Calculated properties

Within r²SCAN+rVV10+SOC, Sc4PtAuAg6 (I4mm) is found to have a V/N of 18.0 Å³/atom. Within PBEsol, Fe3Ge (Pm-3m) (120° magnetically ordered state) is found to have a magnetic moment per atom of 0.00 μB/atom. When Fe3Ge (cubic L1_2 (ε1), Pm-3m) is measured, the saturation moment per atom is 1.65 μB (0 K). Within r2SCAN, NiPdSn8 (C222) is found to have a V/N of 23.5 Å³/atom. Within PBEsol, Sb3AuO6 (P2/m) is found to have a formation energy per atom of -0.98 eV/atom. Within r²SCAN+SOC, InAl4P2As3 (I-4m2) is found to have a V/N of 22.9 Å³/atom. Within vdW-DF-C09, HP1-silicon(IV) sulfide (-1.2% [001] uniaxial strain) is found to have a calculated E_gap of 2.56 eV. YNiIn (P-62m) was studied in r2SCAN, where its lattice constant a equals 7.435 Å, its cell length c equals 3.766 Å, its volumetric mass density equals 7.252 g/cm3, its mean nearest-neighbor separation equals 2.788 Å, its shortest Y–neighbor distance in the first coordination shell equals 2.930 Å and its first-shell Y bond distance (max.) equals 3.269 Å. As measured, YNiIn (P-62m) has a = 7.486, c = 3.784 Å (Fe2P type). Sr2SnGeP4 (I-4) was studied in TASK, where its direction-averaged hole mass mh (harmonic mean) equals 0.440 m0. Ba2CuAuAs2 (C2/m) was studied in PBEsol, where its density of states within about 0.4 eV of the Fermi energy equals 0.188 states/eV per atom. C4H5IN2O (P-1) ((010) plane strained biaxially by -3%) was studied in HSE06+D3, where its V/N equals 11.8 Å³/atom. In the lab, unstrained C4H5IN2O (P-1) shows a volume of 12.42 Å³/atom (296 K, diffraction). Within r2SCAN, chromous oxide (CrO) (P4_2/mmc) ((001) plane strained biaxially by -1.6%) is found to have an average electron effective mass of 0.89 m0. Within PET-OMat-S (machine-learned potential), Ag2CuSnTe4 (Aem2) is found to have a B0 of 41 GPa. Within PBEsol, Al6GaP4As3 (R3m) is found to have a calculated E_gap of 0.97 eV. RbClF (I4/mmm) was studied in PBEsol, where its Hill-averaged shear modulus GH equals 9.11 GPa, its isotropic Young's modulus in the Voigt–Reuss–Hill (VRH) scheme equals 23.98 GPa, its C11 equals 33.52 GPa, its C12 equals 15.66 GPa and its C13 equals 10.00 GPa. Zr2FeIn3 (P6_3/mmc) (at the lattice parameters of Zr2FeAl3) was studied in PBEsol+DMFT, where its highest long-lived on-site d-electron moment in the paramagnetic (PM) phase equals 0.808 μ_B, its maximum short-time (τ = 0) d-shell moment equals 1.913 μ_B and its quasi-particle mass in units of the bare band mass equals 1.391. C6Al2Cl10N2S4 (P-1) (at 1 GPa) was studied in rVV10, where its direction-averaged hole mass mh (harmonic mean) equals 2.727 m0. zinc blende copper monochloride (F-43m) was studied in PBEsol, where its calculated E_gap equals 0.52 eV. Experimentally, it has a band gap of 3.4 eV (sphalerite, 4.2 K, direct). VMn2Ge (P4/mmm) ((100) plane strained biaxially by -2.4%) was studied in AM05, where its density of states within about 0.2 eV of the Fermi energy equals 0.806 states/eV per atom, its Fermi velocity averaged over the Fermi surface equals 2.367 10⁵ m/s, its spin polarisation of the electronic states near the Fermi level equals -56.36 % and its largest on-site spin moment equals 0.574 μ_B. AcFeO6I (P312) was studied in HSE06 (remark: doubtful: it includes the strain energy of another functional's geometry), where its formation energy per atom equals -1.64 eV/atom. ScAl2B5N8 (P3m1) was studied in rVV10, where its V/N equals 11.1 Å³/atom. VMoSe4 (Cm) was studied in PET-OMat-S (machine-learned potential) (remark: doubtful: it includes the strain energy of another functional's geometry), where its formation energy per atom equals -0.68 eV/atom. orthorhombic barium metatitanate was studied in PBEsol, where its V/N equals 12.7 Å³/atom. In experiments on it, the volume is 12.87 Å³/atom (diffraction). Within r2SCAN, CrB-type tungsten monoboride is found to have a first-shell W bond distance (max.) of 2.482 Å. Within HSE06, NaLi2CrF6 (R-3) (remark: doubtful: it includes the strain energy of another functional's geometry) is found to have a formation energy per atom of -3.05 eV/atom. YGaAl2N4 (C2/m) was studied in vdW-DF (remark: doubtful: it includes the strain energy of another functional's geometry), where its formation energy per atom equals -1.08 eV/atom. Within MACE-MPA-0 (machine-learned potential), orthorhombic calcium zirconium trioxide (Pnma) (at 12 GPa) is found to have a V/N of 12.4 Å³/atom. When CaZrO3 (Pnma) at ambient pressure is measured, the volume is 12.87 Å³/atom (diffraction). Ti2CoNi2Si4 (P-3m1) was studied in HSE06, where its V/N equals 13.7 Å³/atom. Within r²SCAN-L, tellurium disulfide (TeS2) (P6_3/mmc) (remark: doubtful: it includes the strain energy of another functional's geometry) is found to have a formation energy per atom of 0.33 eV/atom. Within SCAN+rVV10, Mg2CoZn3 (R-3m) (remark: doubtful: it includes the strain energy of another functional's geometry) is found to have a formation energy per atom of -0.17 eV/atom. Ca4PtAg (C2/c) was studied in rMS-RPBEl (remark: doubtful: it includes the strain energy of another functional's geometry), where its formation energy per atom equals -0.42 eV/atom. Within PET-OMat-S+D3(BJ) (machine-learned potential), SiHI3 (P6_3) (at 2 GPa) is found to have a V/N of 30.1 Å³/atom. Ti2WB2 (P4/mbm) was studied in PET-MAD-S 1.6 (machine-learned potential) (remark: without LO-TO splitting), where its highest phonon wavenumber at q = 0 (without LO–TO splitting) equals 626 cm⁻¹.